## V2CAs MAX phase
GGA-PBEsol results
enthalpy of formation: -0.63 eV atom⁻¹

## rhombohedral Bi2Te2Se (R-3m)
PBE+D3(BJ) results
enthalpy of formation: -0.30 eV atom⁻¹
experiment: formation enthalpy -102 kJ/mol (at 298 K, by electromotive force measurements)

## Bi2Sb4Se2Te7 (Cm)
SevenNet-0+D3(BJ) (machine-learned potential) results
enthalpy of formation: -0.22 eV atom⁻¹

## trigonal ordered In0.5Ga0.5Se (P3m1)
PET-OMat-S+D3(BJ) (machine-learned potential) results
enthalpy of formation: -0.50 eV atom⁻¹